Calculated properties

With rev-vdW-DF2, we obtain for CuNCO (space group P21/m, #11) (+1.5% biaxial strain in the (001) plane) (remark: doubtful) an effective mass of electrons of 1.92 m_0.
With TPSS, we obtain for Ta5Mn4Fe (space group P4/mmm, #123) (at 16 GPa) a net spin moment of 0.06 μ_B/atom.
With PET-OMat-S (machine-learned potential), we obtain for Ba2Mg6Si2Ge (space group Cm, #8) an atomic volume of 26.2 Å^3/atom.
With SevenNet-l3i5 (machine-learned potential), we obtain for TiW3Co8 (space group P-4m2, #115) a lowest optical-branch frequency at the BZ center (negative for an imaginary mode) of -30.64 cm-1.
With DFT-r2SCAN, we obtain for KScBi2O6 (space group R3, #146) a calculated Eg (direct) of 0.846 eV.
With DFT-r2SCAN, we obtain for Cs2TlPO4 (space group Imm2, #44) an atomic volume of 21.4 Å^3/atom.
When LaPd3B (Pm-3m) is measured, a = 4.229 Å (diffraction). With DFT-PBEsol, we obtain for LaPd3B (space group Pm-3m, #221) a volumetric mass density of 9.477 g cm⁻³, an average distance from each atom to its closest neighbor of 2.354 Å, a cell parameter a of 4.348 Å and an average of the 12 shortest interatomic distances from the La site of 3.074 Å.
With DFT-PBEsol, we obtain for V2Co (space group I4/mcm, #140) an atomic volume of 12.2 Å^3/atom.
Calculations on CsBrF6 (space group R-3m, #166) with DFT (LDA) yield a bulk modulus B of 28 GPa.
Calculations on Fe3Co4Pt3 (space group P3m1, #156) with DFT-PBEsol yield a density of states N(E) averaged over approximately EF ± 0.2 eV of 1.004 states/eV per atom, a near-EF spin polarization of -62.56 % and a maximum atom-resolved spin moment of 2.746 μ_B.
Calculations on La2Ag3Pd (space group Pmm2, #25) (on the lattice of La2Ag3Ni) with vdW-DF-cx yield a density of states N(E) averaged over approximately EF ± 0.2 eV of 0.717 states/eV per atom.
With r²SCAN+rVV10, we obtain for WCo4NiSi9 (space group R3m) (-3.6% uniaxial strain along [1-100]) a density of states N(E) averaged over approximately EF ± 0.4 eV of 0.320 states/eV per atom.
With DFT-r2SCAN, we obtain for Nb5Pb (space group Cmmm) a bulk modulus B of 164 GPa.
Calculations on AlAu3O6 (space group C2/m, #12) (-0.5% uniaxial strain along [010]) with DFT-HSE06 yield a longest Al–neighbour distance in the first coordination sphere of 1.962 Å and a mean transverse strain ε_trans of 0.193 %.
Calculations on ordered In0.8Ga0.2N (space group R-3m, #166) with DFT-r2SCAN yield an effective mass of electrons of 0.10 m_0.
Calculations on UPb (space group Pm-3m, #221) with rVV10 yield a calculated bandgap of 0.00 eV.
Experimentally, unstrained InN (zincblende, F-43m) has a band gap of 0.61 eV (direct). With DFT-PBEsol, we obtain for zinc-blende InN (+2.25% shear strain between [110] and [001]) a calculated bandgap of 0.00 eV.
Calculations on ordered W0.75Mo0.25O3 (space group I4mm, #107) (+1.2% uniaxial strain along [100]) with DFT-r2SCAN yield a strong-absorption edge at α = 10 × 10⁴ cm⁻¹ of 2.094 eV, a 589 nm reflectivity of 24.87 %, an index of refraction n for 589 nm light of 2.902, an index of refraction n for 193 nm light of 1.397 and a 193 nm extinction coefficient of 0.889.
With DFT-r2SCAN, we obtain for Hg3S2Te (space group P63mc, #186) a volumetric mass density of 7.524 g cm⁻³, an average distance from each atom to its closest neighbor of 2.612 Å, a cell parameter a of 4.346 Å, a length of lattice vector c of 21.42 Å and an average of the 4 shortest interatomic distances from the Hg site of 2.672 Å.
With optB88-vdW, we obtain for ordered Hf0.5Ti0.5Ir2Zn (space group P4/mmm, #123) (P4/mmm order with 100% unlike pairs) a density of states N(E) averaged over approximately EF ± 0.4 eV of 0.243 states/eV per atom.
With DFT-HSE06, we obtain for SrPbPBr (space group Pmm2) a calculated Eg (direct) of 1.756 eV and a median of the energy distribution of optical transitions of 4.482 eV.
Calculations on CuZr (space group Pm-3m, #221) with AM05 (remark: doubtful: it includes the strain energy of another functional's geometry) yield a formation energy from the elements of -0.11 eV/atom.
Calculations on ordered Cs1.5Rb0.5IrClBr5 (space group Pmm2, #25) with DFT-r2SCAN yield a longest Cs–neighbour distance in the first coordination sphere of 3.802 Å.
Calculations on V5P6 (space group Cmmm, #65) with DFT-r2SCAN yield a density of states N(E) averaged over approximately EF ± 0.4 eV of 0.503 states/eV per atom, a near-EF spin polarization of -1.11 % and a maximum atom-resolved spin moment of 1.642 μ_B.
With PBEsol+D3(BJ), we obtain for MgB4 (space group Pnma) (+1.2% biaxial strain in the (001) plane) a calculated bandgap of 0.27 eV.
With DFT-r2SCAN, we obtain for Mg7S5SeTe (space group R3m) an atomic volume of 24.5 Å^3/atom.
Calculations on Sr2LuNbO6 (space group C2/m, #12) (on the lattice of Sr2LaNbO6) with DFT-r2SCAN yield an effective mass of electrons of 0.86 m_0.
Calculations on CS2 (space group P42/mnm, #136) (at 2 GPa) with rVV10 yield a lowest optical-branch frequency at the BZ center (negative for an imaginary mode) of 78.12 cm-1.
Calculations on Ag4InSn2Sb (space group I4/mmm) with r²SCAN+rVV10 yield a formation energy from the elements of 0.21 eV/atom.
Calculations on MgCd5Se6 (space group P-62m) with PET-OMat-S (machine-learned potential) yield an atomic volume of 27.9 Å^3/atom.
Calculations on ordered RbTe0.5Se0.5S2 (space group P1, #1) (+1.2% uniaxial strain along [001]) with DFT-HSE06 yield a calculated bandgap of 2.06 eV.
With DFT-r2SCAN, we obtain for BaPdSiGe2 (space group I4mm, #107) a cell parameter a of 4.545 Å, a length of lattice vector c of 10.20 Å, a volumetric mass density of 6.575 g cm⁻³, an average distance from each atom to its closest neighbor of 2.708 Å, a minimum distance from Ge to its nearest neighbors of 2.560 Å and a longest Ge–neighbour distance in the first coordination sphere of 2.672 Å.